r2SCAN+DMFT at 600 K with a fixed double counting gives LaCoSb3 (Pbcm) a magnetic ions' share of the states at the poorer edge of the gap by DMFT, taken as 0 if there is no gap or a wide band sets it of 0.00 %. DFT-r2SCAN predicts that Li3Mg5GeSb3 (R3m) has a shear modulus of 33 GPa and a Young's modulus of 78 GPa. r2SCAN+rVV10 predicts that Rb2TeS4 (C2/m) has a density of 3.52 g/cm³, an energy above competing phases of 0 meV/atom and a cohesive energy of 3.11 eV/atom. r2SCAN+rVV10 gives AgSbTe (C2/m) a volume of 28 Å³ per atom. r2SCAN+U gives Pr2NiCoO6 (P21/c) (remark: 4f levels left out) a theoretical band gap of 0.6 eV. DFT-r2SCAN gives ScRh2Pb (Fm-3m) a shear modulus of 46 GPa and a Young's modulus of 124 GPa. DFT-r2SCAN predicts that the (100) surface of Ba4P2O (Cmce) has a surface energy of 0.5 J/m². DFT-r2SCAN gives Co2MnSi (Imm2) a density of 7.35 g/cm³, an energy above competing phases of 198 meV/atom, a cohesive energy of 4.63 eV/atom and a states at Fermi level of 0.51 per eV per atom. AFQMC on the volume (with the RPA's size correction) gives RbInTe2 (I4/mcm) a bulk modulus by AFQMC of 18 GPa, a volume by AFQMC of 35.71 Å³ per atom and a correction by AFQMC to the volume of -4.5 %. DFT-r2SCAN predicts that a (111)-oriented Hf3Cr2Ga6 surface (Pmmn) has a surface energy of 1.7 J/m². DFT-r2SCAN predicts that a (110)-oriented Rb3AuPb4 surface (Pmmn) (alternative termination) (remark: may be polar) has a surface energy of 0.2 J/m². r2SCAN+DMFT at 600 K, paramagnetic predicts that Mn3N (P6322) has a largest instantaneous local moment along one axis by DMFT of 3.32 μB, a paramagnet's largest lasting local moment along one axis by DMFT of 2.97 μB and a paramagnet's gap by DMFT of 0.0 eV. r2SCAN+rVV10 predicts that the (010) surface of Cu7S4 (Pnma) has a work function of 5.4 eV. PBEsol+DMFT at 600 K with a fixed double counting, paramagnetic gives Co2Sn13 (P-1) a paramagnet's gap by DMFT of 0.0 eV, a mass enhancement by DMFT of 1.09, an electronic heat capacity coefficient γ by DMFT, per formula unit of 14.8 mJ/(mol K²), an instantaneous local moment by DMFT of 1.344 μB and a lasting local moment by DMFT of 0.07 μB. DFT-HSE06 predicts that ErPSe4 (P-1) (remark: 4f levels left out) has a theoretical band gap of 2.1 eV. DFT-r2SCAN predicts that CoNiSi (Pnma) has a density of 7.58 g/cm³, an energy above competing phases of 6 meV/atom, a cohesive energy of 5.10 eV/atom and a states at Fermi level of 0.53 per eV per atom. r2SCAN+rVV10 predicts that Ga2TeSe2 (I41md) has an energy to give off solid Se of 0.80 eV per Se atom. DFT-r2SCAN gives the (111) surface of Sc3TaH8 (I4/mmm) a surface energy of 1.4 J/m². r2SCAN+rVV10 predicts that BaS3 (barium trisulfide) (P-421m) has a formation energy of -1.3 eV per atom. DFT-r2SCAN predicts that a (0001)-oriented Zr5AlSn3 surface (P63/mcm) has a work function of 3.5 eV. DFT-r2SCAN predicts that CaCu2P2 (I4/mmm) has a magnetic moment of 0.0 μB per atom. r2SCAN+rVV10 predicts that a (110)-oriented Cu2SnSeS2 surface (Cmc21) has a surface energy of 0.5 J/m². the RPA on formation and cohesion (on r2SCAN's orbitals) predicts that AsTeSe2 (P1) has a cohesive energy by the RPA of 2.47 eV per atom. DFT-r2SCAN gives Li2PdCl4 (Cmce) a density of 3.15 g/cm³, an energy above competing phases of 13 meV/atom and a cohesive energy of 3.24 eV/atom. r2SCAN+rVV10 predicts that a (11-1)-oriented In2GeI8 surface (C2/m) has a surface energy of 0.2 J/m². DFT-r2SCAN gives Sr2GaTaO6 (strontium gallium tantalate) (I4/m) an electronic permittivity by r2SCAN of 4.17. DFT-HSE06 gives LiSbS2 (C2/c) a theoretical least direct gap of 1.00 eV and a theoretical band gap with spin-orbit coupling of 0.89 eV. DFT-r2SCAN gives a (0001)-oriented LiLa2FeO6 surface (R-3) (alternative termination) (remark: may be polar) a surface energy of 1.2 J/m². r2SCAN+rVV10 gives CeAg8Te6 (R-3) a density of 7.61 g/cm³, an energy above competing phases of 21 meV/atom and a cohesive energy of 3.33 eV/atom. When Li2HfTeO6 (R3) is measured, the band gap is 3.98 eV (powder). DFT-HSE06 predicts that Li2HfTeO6 (R3) has a theoretical band gap of 5.1 eV. r2SCAN+U gives NaCu(SO4)F (C2/c) a theoretical least direct gap of 2.58 eV. DFT-r2SCAN predicts that Li2Ca4Si4O13 (P-1) has a formation energy of -3.0 eV per atom.